crystal	space group	case	functional	remark	magnetization M [μB per atom]	observed
Mo₄ReS₉Te	Cm	-2.4% biaxial strain in the (001) plane, other dimensions held	HSE03	-	0.1	-
RuFe₂ZnC	P4/mmm	at 5 GPa	PBEsol	-	0.8	-
Ca₂FeMoO₆	P4/mmm	on the lattice of Sr2FeMoO6	r²SCAN	doubtful	0.4	unstrained Ca2FeMoO6 (monoclinic double perovskite, P21/c): saturation moment per atom 0.37 μB (ceramic, SQUID magnetometry)
PuSb	Fm-3m	+1.5% biaxial strain in the (001) plane	HSE06	-	2.5	unstrained PuSb (Fm-3m): saturation moment per atom 0.34 μB (single crystal, 5 K, SQUID magnetization)